Calculated properties

SiO2 [C2221] | PBE+D3(BJ) | theoretical band gap: 5.77 eV [measured: SiO2 (phase not stated): band gap = 9.0 eV (indirect)]
Cd₂Zn₂TeSe₃ [Fmm2] | DFT-PBE | density: 5.333 g/cm³ | mean distance to the nearest neighbour: 2.572 Å | lattice constant a: 8.531 Å | lattice constant b: 8.586 Å | lattice constant c: 12.24 Å | mean distance from Te to its 4 nearest neighbours: 2.739 Å
MgInAlO4 [Imma], neutral Al vacancy, 28-atom cell | DFT-PBEsol | net spin moment of the cell: 3.001 μB | largest spin moment on one atom: 0.413 μB
ordered Sb₂Se₁.₅Te₁.₅ [Cm], two-dimensional structure, layer count 1 | PBE+D3(BJ) (remark: doubtful) | ionization potential: 4.87 eV
CuAl2SiN4 [P-6m2] | DFT-PBEsol | theoretical band gap: 0.00 eV
ordered Sn₀.₅Ge₀.₂₅Si₀.₂₅ [R3m], (112̄0)-oriented surface, H-passivated thin film, t = 4.3 Å | PBE+D3 | electron affinity: 3.02 eV
hP12-WB₂, C substituting for B (CB) (site 2 of 3), x_C = 12.5% | DFT-r2SCAN | lattice constant a: 2.929 Å | lattice constant c: 14.81 Å | mean distance from the doped site to its 3 nearest neighbours: 1.691 Å | change in volume per atom: 0.165 %
Ag₃CrO₄Cl [P4/nmm] | DFT (LDA) (remark: doubtful) | mean electronic relative permittivity: 7.988 | long-wavelength refractive index (mean over directions): 2.826
white tin (Sn), (110)-oriented surface, t_film = 6.3 Å | DFT-PBE (remark: doubtful) | density of states within about 0.2 eV of the Fermi level: 1.022 states/eV per atom
ordered MoS₁.₅Se₀.₅ [P2₁/m], two-dimensional structure, layer count 1 | rev-vdW-DF2 (remark: doubtful) | ionization potential: 6.17 eV
ordered AlP₀.₇₅As₀.₂₅ [R3m] | DFT-PBEsol | lattice constant a: 3.905 Å | lattice constant c: 76.52 Å
PbBi₂SnO₆ [R3], La substituting for Bi (LaBi) (site 2 of 2), on 1 of 8 sublattice sites | DFT (LDA) | substitution energy: -5.72 eV
SnGeSeTe [R3m], (112̄0)-oriented surface, t_film = 4.2 Å | DFT-PBEsol | mean distance to the nearest neighbour: 2.657 Å | distance between the film's outermost nuclei: 2.116 Å | shortest distance between two atoms: 2.551 Å
layered hexagonal AlN [P63/mmc] | r2SCAN+D3(BJ) | volume: 9.6 Å³ per atom [measured: AlN (P63mc): volume = 10.43 Å³/atom (diffraction)]
LiYS₂ [R3̄m], (112̄0)-oriented surface, t_film = 5.8 Å | DFT-PBEsol | mean distance to the nearest neighbour: 2.562 Å | distance between the film's outermost nuclei: 3.896 Å | shortest distance between two atoms: 2.456 Å
TiO₂ [Pnma], (001)-oriented surface, t_film = 4.5 Å | rSCAN (remark: doubtful: it includes the strain energy of another functional's geometry) | surface energy: 0.83 J/m² [measured: TiO2 (rutile, P42/mnm): mean surface energy = 2.2 J/m² (anhydrous surface)]